Calculated properties

crystal; symmetry; functional; cell volume per atom [Å³ per atom]; lab value
TlLuS₂; No. 194; DFT-HSE06; 25.3; -
CsBaBr₃; No. 62; DFT-r2SCAN; 45.7; -
Li3ScP2; P-3m1; DFT-r2SCAN; 14.6; -
Si₃H₇O₂(OH); No. 1; r2SCAN+D4; 12.3; -
LiYbSb; No. 216; DFT-r2SCAN; 29.1; -
MnPdBi; No. 216; DFT-r2SCAN; 21.5; -
BaCdAs; No. 36; DFT-r2SCAN; 30.0; -
Nd₂ZnGa; No. 123; DFT-r2SCAN; 25.1; -
ordered Hf₀.₅Zr₀.₅Ni₂Si₂; No. 123; DFT-r2SCAN; 13.5; -
MnNbBr6; P312; r2SCAN+U+rVV10; 29.1; -
Na₂LiGdBr₆; No. 146; r2SCAN+rVV10; 28.7; -
Sr₂Mn₄GeP₃; No. 12; DFT-r2SCAN; 19.8; -
BiF5; P4/nbm; r2SCAN+D4; 10.9; BiF5 (I4/m): volume 15.26 Å³/atom (diffraction)
Sc₂(SO₃)₃; No. 176; DFT-r2SCAN; 15.3; -
Eu₂Pd₅AuH; No. 47; DFT-r2SCAN; 16.4; -
LiPN₂; No. 122; DFT-PBE; 9.5; volume 9.31 Å³/atom (diffraction)